Simulation summary

Task: estimate the r2SCAN meta-GGA result for Fe<sub>3</sub>Sn (space group Pm-3m).
Answer: magnetic moment per atom 1.98 μB per atom
Experimentally, Fe3Sn (P63/mmc) has a saturation moment per atom of 1.7 μB (single crystal, 2 K, SQUID magnetometry).

Task: estimate the r2SCAN meta-GGA result for PrZn<sub>3</sub>MnN<sub>4</sub> (space group P1) (remark: 4f moments left out).
Answer: magnetic moment per atom 0.00 μB per atom